DFT results

C10H10Br8N2Sn [P-1] by r²SCAN+rVV10 -> computed E_g 2.47 eV
Li3Gd(BO3)2 [P21/c] by r2SCAN meta-GGA -> atomic volume 10.4 Å^3/atom; vs experiment: volume 10.52 Å³/atom (diffraction)
Co3F8·2H2O [P-1] by r²SCAN+U -> formation energy from the elements -1.82 eV per atom
SrMgCo(PO4)2 [P-1] by r²SCAN+U -> V_zz at the Sr nucleus 6.77 ×10²¹ V/m², η_Q(Sr) 0.99, magnitude of the Sr quadrupole coupling constant 49.9 MHz, Sr NQR frequency ν_NQR (highest line) 7.62 MHz, V_zz at the Mg nucleus -1.99 ×10²¹ V/m², η_Q(Mg) 0.42
Ca2NiPtO6 [C2/m] by r²SCAN+U -> distance between the nearest platinum and oxygen atoms 1.96 Å, distance between the nearest nickel and oxygen atoms 2.01 Å, distance between the nearest calcium and oxygen atoms 2.28 Å
thallium(III) fluoride [Pnma] by HSE06 hybrid DFT -> computed direct band gap 3.34 eV, computed band gap with SOC 3.30 eV, computed minimum vertical band gap in the presence of SOC 3.30 eV
K2Mn(SO4)2·2H2O [P-1] by r²SCAN+U -> formation energy from the elements -1.73 eV per atom; vs experiment: K2Mn(SO4)2(H2O)2 (phase not stated): formation enthalpy -743.7 kcal/mol, or -1.697 eV/atom (298 K)
BaCoP2O7 [P21/c] by r²SCAN+U shifted to the HSE06 gap -> direct absorption edge (α = 1 μm⁻¹) 4.95 eV, computed absorption onset relative to the band gap 0.07 eV, direct absorption edge (α = 10 μm⁻¹) 6.74 eV, α_direct at λ = 589 nm 0.00 per μm, photovoltaic efficiency limit of a 0.5 μm film from direct optical transitions 0.0 %
HfNi5P4 [Immm] by r2SCAN meta-GGA -> Hf-5d N(E_F) per eV per Hf atom 0.46, Ni-3d N(E_F) per eV per Ni atom 0.55, P-3p N(E_F) per eV per P atom 0.32
LaNiRh2B [P4/mmm] by r2SCAN meta-GGA -> average atomic basin volume of lanthanum from Bader analysis 18.2 Å3, average atomic basin volume of nickel from Bader analysis 13.2 Å3, average atomic basin volume of rhodium from Bader analysis 17.5 Å3, average atomic basin volume of boron from Bader analysis 7.8 Å3
AcMn3Cr4O12 [Im-3] by r²SCAN+U -> average atomic basin volume of manganese from Bader analysis 8.9 Å3, average atomic basin volume of chromium from Bader analysis 7.5 Å3, average atomic basin volume of actinium from Bader analysis 17.6 Å3, average atomic basin volume of oxygen from Bader analysis 11.0 Å3
CsNaZnTe2 [C2/c] by r²SCAN+rVV10 -> average electron effective mass 0.40 mₑ